Sr2Ca2Mg (I4/mmm), (100) surface, 6.2 Å film
functional: r2SCAN
work function: 2.92 eV

GaCuMg₄ (No. 15), (001) slab, 9.5 Å thick film
functional: r2SCAN
work function: 3.68 eV

CaMg2Zn9 (C2/m), (100) surface, 4.2 Å film
functional: PBEsol
computed band gap: 0.00 eV

AlNiSc₂ (No. 123), (110) slab, 6.8 Å thick film
functional: PBEsol
density of states within about 0.2 eV of the Fermi level: 0.909 states/eV per atom

Al₂Ru₃Ti (No. 164), (11-20) slab, 8.5 Å thick film
functional: PBEsol
work function: 4.76 eV

Ge₂Si₇C (No. 44)
functional: HSE06
formation energy: 0.22 eV per atom

Ge₃Si₆C (No. 44)
functional: GFN1-xTB (tight binding)
density of states within about 0.4 eV of the Fermi level: 0.089 states/eV per atom

Cu₃NiCo₄ (No. 166), neutral Co vacancy (next to 6 Co, 4 Cu and 2 Ni), 32-site supercell
functional: r2SCAN
mean outward shift of the defect site's first shell of neighbours: -0.030 Å
largest shift of a host atom: 0.055 Å

Sr₂Pd₄GeBi₃ (No. 115)
functional: HSE12
density of states within about 0.4 eV of the Fermi level: 0.383 states/eV per atom

Cu5Si2S7 (P1), Cd substituting for Cu (site 3 of 3), 1 in 10
functional: r2SCAN
density of states within about 0.4 eV of the Fermi level: 0.371 states/eV per atom

Eu₂PBr (No. 166)
functional: PBEsol
lattice constant a: 4.194 Å
lattice constant c: 20.91 Å
density: 6.488 g/cm³
mean distance to the nearest neighbour: 2.924 Å
mean distance from Eu to its 6 nearest neighbours: 2.989 Å
experiment: a = 4.385, c = 21.9 Å

Pd2Au2Cu (C2/m), (110) surface, 14.1 Å film
functional: HSE06
computed band gap: 0.00 eV

SnAg₂BaSe₃Te (No. 1), Hg-for-Ag substitution (site 1 of 2), 1-in-8 replacement
functional: HSE06
computed widest gap near the Fermi level: 0.341 eV
computed gap between filled and empty levels: 0.000 eV

PbCs₂Te₂ (No. 15)
functional: HSE06
computed widest gap near the Fermi level: 2.100 eV
computed gap between filled and empty levels: 2.100 eV

A15 IrNb₃, Rh-for-Nb substitution, 1-in-24 replacement
functional: PBEsol
substitution energy: 0.10 eV

VCoSr₂O₆ (No. 225)
functional: r2SCAN
formation energy: -2.62 eV per atom

HoLiSe₂ (No. 166)
functional: PET-OMat-S+D3(BJ) (machine-learned potential)
volume: 21.8 Å³ per atom

RhHfAs (No. 62), (010) slab, 7.8 Å thick film
functional: r2SCAN+SOC
density of states within about 0.2 eV of the Fermi level: 0.502 states/eV per atom

hP12-WB₂, Bi-for-W substitution, 1-in-16 replacement
functional: HSE12s
density of states within about 0.4 eV of the Fermi level: 0.231 states/eV per atom

Ca₄Rb₂KCsAs₄ (No. 107)
functional: DD-RSH-CAM
computed band gap: 2.27 eV

TaHfTiSe₆ (No. 8), two-dimensional structure, 2L
functional: r2SCAN+D3(BJ)
work function: 5.11 eV

Nb2VAu (P4/mmm), (110) surface, 6.8 Å film
functional: HSE06
remark: doubtful: it includes the strain energy of another functional's geometry
surface energy: 2.00 J/m²

Sn₂MnZr₆ (No. 189), neutral Zr vacancy (13-fold site), 27-site supercell
functional: HSE06
density of states within about 0.4 eV of the Fermi level: 0.760 states/eV per atom

Bi₂SSeI₂ (No. 6)
functional: rVV10
mean electron effective mass: 0.23 electron masses

SnGe (No. 187), neutral Sn vacancy (site 3 of 3), Ge-rich limit, 36-atom supercell
functional: LDA
formation energy: 2.54 eV

beta-ZnP2 (P21/c), Pd substituting for P (site 4 of 4), 6.25% Pd
functional: HSE12
remark: doubtful: a missing or small moment may come from starting with too little spin, or none
computed gap between filled and empty levels: 0.000 eV
net spin moment of the cell: 0.000 μB
largest spin moment on one atom: 0.000 μB

Ga₅P₃As₂ (No. 44), (100) slab, 5.9 Å thick film
functional: HSE06
ionization potential: 5.69 eV

AlCu₄Sr₂Ge₃ (No. 21), Pd-for-Cu substitution (site 3 of 3), 1-in-12 replacement
functional: PBEsol
substitution energy: -1.06 eV

Cs4HBr3 (Cmmm)
functional: LDA
formation energy: -1.59 eV per atom

PtTeSe₄ (No. 2)
functional: r2SCAN+D3(BJ)
formation energy: -0.16 eV per atom

YMn6Ge6 (P6/mmm), (10-11) surface, 3.9 Å film
functional: PBEsol+SOC
remark: doubtful
work function: 4.53 eV

Nb6PtGa (I4/mmm)
functional: PBEsol
elastic constant C33: 272.5 GPa
elastic constant C44: 48.41 GPa
Poisson's ratio (Hill average): 0.391
longitudinal speed of sound in a polycrystal: 5.013 km/s
transverse speed of sound in a polycrystal: 2.120 km/s
elastic Debye temperature: 278.4 K